DFT results

When Lu6TeS12 [#148] (on the lattice of Sc6TeS12) is calculated with PBEsol, the mean nearest-neighbour distance is 2.540 Å and the average of the 7 shortest interatomic distances from the Lu site is 2.664 Å.

We ran r2SCAN+SOC on LaScAl2 [P4/mmm] and found that its formation enthalpy is -0.44 eV atom⁻¹.

We ran HISS+SOC on intermetallic BaPdAgIn [#160] and found that its volume is 27.7 Å^3/atom.

We ran optB86b-vdW on the titanium chromium carbide Ti2Cr2C3 [#12] and found that its density of electronic states g(E) within roughly 0.2 eV on either side of the Fermi level is 0.677 states/eV per atom.

We ran PET-OMat-S+D3(BJ) (machine-learned potential) on MgZn3Se2Te2 [#156] (at 6 GPa) and found that its volume is 24.0 Å^3/atom.

We ran evGW@r2SCAN on the magnesium tin bromide MgSnBr6 [#148] (+3% biaxial strain in the (0001) plane) and found that its computed Eg is 3.47 eV.

We ran BEEF-vdW on intermetallic SrCaPd2Au8 [#44] and found that its formation enthalpy is -0.46 eV atom⁻¹.

When the scandium hafnium nitride Sc2HfN3 [#164] is calculated with PBEsol, the bulk modulus is 233 GPa.

We ran LDA on Rb3SeO4H [#215] (on the lattice of Cs3SeO4H) (remark: without LO-TO splitting) and found that its maximum zone-center phonon frequency (no LO-TO splitting) is 807 cm^-1.

When HfZrS2Te2 [#164] (+1% biaxial strain in the (0001) plane) is calculated with HSE06, the computed Eg is 0.00 eV.

We ran PBEsol on Fr3CsPt2H4 [Amm2] (-1.5% biaxial strain in the (100) plane) (remark: without LO-TO splitting) and found that its maximum zone-center phonon frequency (no LO-TO splitting) is 1996 cm^-1.

When intermetallic Ti3Pt4 [#139] (+1.6% uniaxial strain along [100], other dimensions held) is calculated with HSEsol, the density of electronic states g(E) within roughly 0.2 eV on either side of the Fermi level is 0.482 states/eV per atom, the strain energy Es is 3.155 meV/atom and the applied uniaxial stress (σ > 0 for tension) is 4.121 GPa.

When the barium strontium zinc silicide BaSrZnSi [#160] is calculated with r2SCAN, the density ρ is 3.803 g cm⁻³, the mean nearest-neighbour distance is 2.921 Å, the lattice parameter a is 4.317 Å, the unit-cell parameter c is 25.84 Å and the average of the 3 shortest interatomic distances from the Si site is 2.493 Å.

We ran HSE06 on InGa3AlN5 [R3m] (-0.8% biaxial strain in the (0001) plane) and found that its computed minimum direct band gap is 1.958 eV, its strain energy Es is 2.006 meV/atom and its mean biaxial stress (tension positive) is -3.403 GPa.

We ran BLYP+D3(BJ) on the cesium magnesium chloride Cs2MgCl4 [#139] and found that its volume is 31.1 Å^3/atom. Measurements on Cs2MgCl4 (Pnma) find a volume of 34.72 Å³/atom (diffraction).

We ran r2SCAN on the lanthanum zinc aluminum silicide LaZnAl2Si [#107] and found that its density of electronic states g(E) within roughly 0.2 eV on either side of the Fermi level is 0.474 states/eV per atom, its ħω_p (directional average) is 4.960 eV, its bare in-plane plasma frequency ωp,ab is 4.676 eV, its bare c-axis plasma frequency ωp,c is 5.483 eV, its mean ρ0 × λ over crystal directions is 12.99 10⁻¹⁶ Ω m² and its ρ0λ within the basal plane is 15.44 10⁻¹⁶ Ω m².

When Al7As5Sb2 [#160] (at 6 GPa) is calculated with optB86b-vdW, the computed Eg is 0.30 eV.

We ran HSE06 on Ge3TiO8 [Pmmm] (on the lattice of Ge3SiO8) and found that its computed minimum direct band gap is 3.315 eV.

We ran mTASK on Mn2OSe [#122] (remark: not the ground state) and found that its maximum spin magnetic moment on a single atom is 4.613 Bohr magnetons.

When the cesium zinc indium chloride CsZnInCl6 [#149] is calculated with PBEsol, the volume is 31.1 Å^3/atom.

We ran AM05 on rock-salt ScP [Fm-3m] and found that its computed Eg is 0.00 eV. As measured, it has a band gap of 1.1 eV.

We ran r2SCAN on Mg2ZnS2Te [#36] and found that its one-third of the trace of the high-frequency dielectric tensor is 4.881 and its mean long-wavelength refractive index is 2.209.

When the tin silicide SnSi7 [#35] is calculated with rev-vdW-DF2, the volume is 23.2 Å^3/atom.

When GaAlNP [#115] is calculated with LDA, the formation enthalpy is -0.62 eV atom⁻¹.

We ran PBEsol on intermetallic Pt2AgGa [#123] and found that its density of electronic states g(E) within roughly 0.4 eV on either side of the Fermi level is 0.250 states/eV per atom.

When MgZn4SSe4 [#119] (-2% uniaxial strain along [001]) is calculated with r2SCAN, the lowest zone-center optical phonon frequency (negative if imaginary) is 50.67 cm^-1.

When the potassium lithium magnesium selenide KLiMgSe2 [#119] is calculated with SCAN0, the volume is 24.6 Å^3/atom.

We ran PBEsol on intermetallic PtAg3 [#221] (+2% biaxial strain in the (111) plane) (remark: without LO-TO splitting) and found that its maximum zone-center phonon frequency (no LO-TO splitting) is 183 cm^-1.

We ran LDA on MgInGaTe4 [I-4] (remark: doubtful: it includes the strain energy of another functional's geometry) and found that its formation enthalpy is -0.44 eV atom⁻¹.

When the lanthanum platinum palladium phosphide La2PtPdP2 [#187] is calculated with PBEsol, the lattice parameter a is 4.205 Å, the unit-cell parameter c is 8.025 Å, the density ρ is 8.665 g cm⁻³ and the mean nearest-neighbour distance is 2.667 Å.

We ran r2SCAN on the barium cerium ruthenium oxide Ba2CeRuO6 [#225] and found that its density of electronic states g(E) within roughly 0.2 eV on either side of the Fermi level is 0.401 states/eV per atom and its spin polarization P close to the Fermi level is -100 %.

When Cd2SeTe [#122] (at 1 GPa) is calculated with HSE06, the volume change is -2.116 %.